Computed values

At the MS-B86bl level, tetragonal Be2ZnSe2Te in I-4m2, tetragonal (remark: doubtful: it includes the strain energy of another functional's geometry) shows an energy of formation of -0.6 eV/atom.
At the DFT (r2SCAN) level, tetragonal ordered Hf0.5Ti0.5Ag5 in I4/mmm, tetragonal (+1% [001] uniaxial strain) shows a lattice constant a of 4.122 Å, a lattice constant c of 24.82 Å, a density of 10.28 g/cm³, a mean distance to the nearest neighbour of 2.903 Å, a shortest distance from Ag to its first shell of neighbours of 2.893 Å and a longest distance from Ag to its first shell of neighbours of 2.953 Å.
According to MS-B86bl, orthorhombic MnIrO4 (manganese iridium oxide) in Pmc21, orthorhombic (remark: doubtful) has a net moment of 0.3 μB/atom.
At the DFT (r2SCAN) level, Co4CuSn5 in P4/mmm (remark: doubtful) shows an energy of formation of 0.3 eV/atom.
At the HSEsol level, hexagonal TaMnPd6 intermetallic in P-6m2, hexagonal shows a calculated band gap of 0.0 eV.
According to DFT-PBEsol, BaCu2Se2 in Pnma (-1.2% biaxial strain in the (001) plane) has a volume of 21 Å³/atom. Experimentally, unstrained BaCu2Se2 (Pnma) has a volume of 21.78 Å³/atom (diffraction).
According to DFT-PBEsol, rhombohedral BaMg2As2O8 in R-3, rhombohedral has an energy of formation of -2.1 eV/atom.
At the DFT (r2SCAN) level, MgCd2Te3 in Cc (+1% uniaxial strain along [010]) shows a mean electron mass of 0.14 m_e.
According to hybrid DFT (HSE06), orthorhombic ordered Cu2Mg0.5Hg0.5SnSe2Te2 in Amm2, orthorhombic has a calculated band gap of 0.4 eV.
According to hybrid DFT (HSE06), palmierite-type Ba3Nb2O8 in R-3m, rhombohedral (at p = 3 GPa) has a change in volume of -3.990 %.
At the DFT-PBEsol level, Fe4Al3Ge in P4/mmm shows a volume of 11 Å³/atom.
At the DFT (r2SCAN) level, orthorhombic Pd4Sn2BiSb (palladium tin bismuth antimonide) in F222, orthorhombic shows a volume of 21 Å³/atom.
According to MACE-MPA-0 (machine-learned potential), BaPdF5 in Immm (+1% biaxial strain in the (001) plane) has an energy relative to the unstrained cell of 1.583 meV/atom and a mean in-plane stress, positive in tension of 1.245 GPa.
According to DFT (r2SCAN), trigonal Cs2NiTeO6 in P-3m1, trigonal (lattice fixed to that of Cs2PdTeO6) (remark: doubtful: two programs disagree under PBEsol) has a mean distance to the nearest neighbour of 2.206 Å.
At the HSE06+D3 level, monoclinic C2H8N2 in P21/c, monoclinic (at p = 2 GPa) shows a mean electron mass of 0.60 m_e.
According to DFT (r2SCAN), trigonal ordered Hg0.375Zn0.625S0.625Se0.375 in P3m1, trigonal ((0001) in-plane biaxial strain of +1%, no out-of-plane cell relaxation) has a mean distance to the nearest neighbour of 2.430 Å, a shortest distance from Zn to its first shell of neighbours of 2.330 Å and a longest distance from Zn to its first shell of neighbours of 2.475 Å.
At the DFT (r2SCAN) level, orthorhombic Cs2Ag2HfS4 (cesium silver hafnium sulfide) in C222, orthorhombic shows an energy of formation of -1.2 eV/atom.
According to TPSS, Al3B4N6As in R3m (+1.6% biaxial strain in the (0001) plane) has a calculated band gap of 0.0 eV.
According to DFT-PBEsol, cubic LiTiPtGa intermetallic in F-43m, cubic has a volume of 14 Å³/atom.
At the PBEsol+DMFT level, monoclinic VW3S4Te4 in Pm, monoclinic shows a largest lasting moment of a d shell in the paramagnet of 0.419 μB, a largest instantaneous moment of a d shell of 1.885 μB and a mass enhancement of the quasiparticles of 1.221.
At the hybrid DFT (HSE06) level, trigonal RuCoAg2Al6 intermetallic in P3m1, trigonal (-1.2% biaxial strain parallel to (10-10)) shows a density of states within about 0.2 eV of the Fermi level of 0.274 states/eV per atom, an energy relative to the unstrained cell of 3.633 meV/atom and a mean in-plane stress, positive in tension of -3.061 GPa.
According to BLYP, trigonal NbSi2O6 in P-31m, trigonal (-0.75% [0001] uniaxial strain) has a density of states within about 0.2 eV of the Fermi level of 0.610 states/eV per atom.
According to optB88-vdW, orthorhombic Sr3C (strontium carbide) in Cmme, orthorhombic (at p = 1.5 GPa) has a volume of 33 Å³/atom.
At the DFT (r2SCAN) level, WCo3 in P-6m2 (remark: doubtful) shows a volume of 12 Å³/atom. Experimentally, WCo3 (P63/mmc) has a volume of 11.69 Å³/atom (diffraction).